DFT results

compound & symmetry & case & method & result & experiment \\
\hline
copper hafnium selenide (Cu$_{4}$HfSe$_{4}$) & I$\bar{4}$2m & evaluated at temperature T = 300 K & r2SCAN & lattice thermal conductivity 2.2 W/(m K); isotopically pure lattice thermal conductivity 2.2 W/(m K); lattice thermal conductivity in 100 nm grains 1.4 W/(m K); lattice thermal diffusivity 1.2 mm²/s; isochoric heat capacity 1.92 MJ/(m³ K); heat capacity weighted anharmonic linewidth percent of frequency 4.1 & - \\
SmPO4 & P6422 & at 600 K & r2SCAN & lattice thermal conductivity 2.3 W/(m K); isotopically pure lattice thermal conductivity 2.4 W/(m K); lattice thermal conductivity in 100 nm grains 2.0 W/(m K); lattice thermal diffusivity 0.98 mm²/s; isochoric heat capacity 2.40 MJ/(m³ K); heat capacity weighted anharmonic linewidth percent of frequency 3.7 & - \\
CaZn2Sb2 & P-3m1 & at 300 K & r2SCAN+rVV10 & lattice thermal conductivity (a) 4.1 W/(m K); lattice thermal conductivity (b) 4.1 W/(m K); lattice thermal conductivity (c) 1.6 W/(m K) & thermal conductivity 2.37 W/(m K) (295 K, less the electrons' part), thermal conductivity 2.5 W/(m K) (polycrystal, 302 K, less the electrons' part) \\
potassium chromium sulfide (K$_{3}$Cr$_{11}$S$_{18}$) & C2/m & evaluated at temperature T = 300 K & r2SCAN & lattice thermal conductivity 4.7 W/(m K); isotopically pure lattice thermal conductivity 4.7 W/(m K); lattice thermal conductivity in 100 nm grains 3.5 W/(m K); lattice thermal diffusivity 2.4 mm²/s; isochoric heat capacity 1.95 MJ/(m³ K); heat capacity weighted anharmonic linewidth percent of frequency 1.0 & - \\
calcium cobalt nitride (CaCoN) & P4$_{2}$/mmc & evaluated at temperature T = 600 K & r2SCAN & lattice thermal conductivity (a) 14 W/(m K); lattice thermal conductivity (b) 14 W/(m K); lattice thermal conductivity (c) 3.5 W/(m K) & - \\
Zn$_{4}$TeSe$_{3}$ & P$\bar{4}$3m & evaluated at temperature T = 300 K & r2SCAN+rVV10 & lattice thermal conductivity 14 W/(m K); isotopically pure lattice thermal conductivity 14 W/(m K); lattice thermal conductivity in 100 nm grains 6.3 W/(m K); lattice thermal diffusivity 8.4 mm²/s; isochoric heat capacity 1.66 MJ/(m³ K); heat capacity weighted anharmonic linewidth percent of frequency 1.1 & - \\
Be$_{2}$PN$_{3}$ & Cmc2$_{1}$ & evaluated at temperature T = 600 K & r2SCAN & lattice thermal conductivity 42 W/(m K); isotopically pure lattice thermal conductivity 42 W/(m K); lattice thermal conductivity in 100 nm grains 28 W/(m K); lattice thermal diffusivity 9.7 mm²/s; isochoric heat capacity 4.28 MJ/(m³ K); heat capacity weighted anharmonic linewidth percent of frequency 0.59 & - \\
X2-lutetium orthosilicate & C2/c & evaluated at temperature T = 600 K & r2SCAN & lattice thermal conductivity 2.0 W/(m K); isotopically pure lattice thermal conductivity 2.0 W/(m K); lattice thermal conductivity in 100 nm grains 1.7 W/(m K); lattice thermal diffusivity 0.68 mm²/s; isochoric heat capacity 2.91 MJ/(m³ K); heat capacity weighted anharmonic linewidth percent of frequency 3.9 & - \\